First-principles data

formula	space group	system	experimental value	theory	remark	largest spin moment on one atom [μB]
Li2BaCrO4	I-42m, No. 121	AFM ↑↑↓↓	-	TPSSh	-	1.772
Rb4RuO4	C2/m	on the lattice of Cs4RuO4	-	HSE06	-	1.391
BaEr2NiO5	Immm, No. 71	-	ordered moment = 7.9 μB (for Er, 4 K, neutron powder diffraction)	HSE06	-	2.974
CaV2O5	Pmmn	-	-	PBEsol	not the ground state	0.947